Task: estimate the DFT-PBEsol result for L12 AlCo₃.
Answer: atomic volume 11 Å^3/atom

Q: What does GAM give for Co₂NiSn (space group #123) (remark: doubtful)?
A: The atomic volume is 13 Å^3/atom.

Task: estimate the DFT-r2SCAN result for Mg₃Pd₁₂W (space group #123) (at 3 GPa).
Answer: atomic volume 15 Å^3/atom

Task: estimate the mBEEF result for FeGaSnZr₆ (space group #174) ((0001) plane strained biaxially by -3%).
Answer: atomic volume 20 Å^3/atom

Task: estimate the rVV10 result for CFN (space group I4mm) (at 4 GPa).
Answer: atomic volume 13 Å^3/atom

In the lab, C4H12CuN2O4 (P21/c) shows a volume of 8.71 Å³/atom (295 K, diffraction).
Task: estimate the rVV10 result for C₄H₁₂CuN₂O₄ (space group #14).
Answer: atomic volume 8 Å^3/atom

Q: What does HISS+SOC give for NbV2Ge (space group Ama2)?
A: The atomic volume is 14 Å^3/atom.

When ZrMo2O8 (C2/c) is measured, the volume is 13.00 Å³/atom (diffraction).
Q: What does rev-vdW-DF2 give for ZrMo₂O₈ (zirconium molybdate) (space group #12)?
A: The atomic volume is 15 Å^3/atom.

Experiment gives unstrained CdO (Fm-3m) a volume of 12.94 Å³/atom (diffraction).
Task: estimate the DFT-PBEsol result for wurtzite cadmium oxide (uniaxially strained by -1% along [11-20]).
Answer: atomic volume 16 Å^3/atom

Q: What does PET-OMat-S (machine-learned potential) give for Al₃Cu₆NbTi₂ (space group #123) ((001) plane strained biaxially by -0.5%)?
A: The atomic volume is 14 Å^3/atom.

As measured, KTaO3 (Pm-3m) has a volume of 12.69 Å³/atom (298 K, diffraction).
Q: What does DFT-HSE06 give for KTaO₃ (potassium tantalate) (space group #221) (initial space group P4mm)?
A: The atomic volume is 13 Å^3/atom.

Task: estimate the DFT-PBEsol result for La5YSe4 (space group I4/m).
Answer: atomic volume 29 Å^3/atom

Q: What does r2SCAN+rVV10 give for C₃H₃BrN₂O₃ (space group #11)?
A: The atomic volume is 11 Å^3/atom.

Task: estimate the MACE-MPA-0 (machine-learned potential) result for Co2AuCu2In (space group P3m1) (at 4 GPa).
Answer: atomic volume 14 Å^3/atom

Q: What does HSEsol give for GeTa₂ (space group #140)?
A: The atomic volume is 16 Å^3/atom.

Task: estimate the PET-OMAD-S (machine-learned potential) result for IrLa₈RuZn₆ (space group #65) (at 1 GPa).
Answer: atomic volume 24 Å^3/atom